FeMn (space group Pm-3m) by LDA -> magnetic moment 1.43 μB/atom
FeNi4 (space group Immm) by LDA -> magnetic moment 0.97 μB/atom [experiment: Fe0.2Ni0.8 (alloy, Fm-3m): saturation moment per atom 1.03 μB (magnetisation)]
fcc nickel, (110) slab, 13.5 Å film by PBEsol -> magnetic moment 0.65 μB/atom
NiCoZrSi2 (space group I-4m2, #119), (100) slab, 3.7 Å film by PBEsol -> magnetic moment 0.00 μB/atom
Cu5SbAsO10 (space group P1, #1) by r2SCAN (remark: doubtful) -> magnetic moment 0.29 μB/atom
VTiTe4 (space group P2/m, #10), 2D sheet, 2 layers by LDA (VWN) -> magnetic moment 0.14 μB/atom
BiGaFeMn (space group Pmn21, #31), (100) slab, 8.2 Å film by PBE -> magnetic moment 1.31 μB/atom
ThCr2Si2-type Co2BaAs2 (space group I4/mmm, #139), (101) slab, 3.8 Å film by PBE -> magnetic moment 0.40 μB/atom
quaternary Heusler AlCoFeV (space group F-43m, #216), (110) slab, 6.0 Å film by AM05 -> magnetic moment 0.05 μB/atom
NiBr2 (space group R-3m), sheet, 3 layers by rVV10 -> magnetic moment 0.67 μB/atom
Co (space group Fm-3m) by optB88-vdW -> magnetic moment 1.61 μB/atom [experiment: saturation moment per atom 1.7 μB (close-packed cubic)]
CuCo (space group P-6m2, #187) by r2SCAN -> magnetic moment 0.89 μB/atom
MgP2TiS6 (space group C2) by PBE+rVV10L (remark: not the ground state) -> magnetic moment 0.17 μB/atom
PtFe2Co3 (space group Pmm2, #25) by PBE -> magnetic moment 1.73 μB/atom
FeRh (iron rhodium), thin (110)-oriented layer, about 10 Å thick, with Al for the outermost Fe by PBEsol -> magnetic moment 1.28 μB/atom
CdCoIrSi (space group P4mm, #99), (110) slab, 8.0 Å film by PBEsol -> magnetic moment 0.17 μB/atom
PdNi5, (100) film, about 8 Å thick ({110} on the underlying cubic axes), with Co for the outermost Ni by PBE -> magnetic moment 1.02 μB/atom
CoIr, thin (001)-oriented layer, about 9 Å thick ({311} on the underlying cubic axes), with Pt for the outermost Ir by PBEsol (remark: doubtful) -> magnetic moment 1.01 μB/atom
ZnCo2MnF8 (space group Pm, #6) by r2SCAN -> magnetic moment 0.92 μB/atom
CoRuSi2 (space group P21, #4), (001) slab, 13.7 Å film by r2SCAN -> magnetic moment 0.16 μB/atom
Rh (elemental rhodium), thin (111)-oriented layer, about 11 Å thick, with Co for the outermost Rh by PBE -> magnetic moment 0.89 μB/atom
Ni3PtFe2 (space group P4/mmm, #123), (110) slab, 3.6 Å film by WC -> magnetic moment 1.42 μB/atom
hexagonal iron monoselenide, (10-10) slab, 13.3 Å film by PBE -> magnetic moment 1.26 μB/atom
AlCo2Ir (space group Immm, #71), (010) slab, 8.2 Å film by PBEsol -> magnetic moment 0.82 μB/atom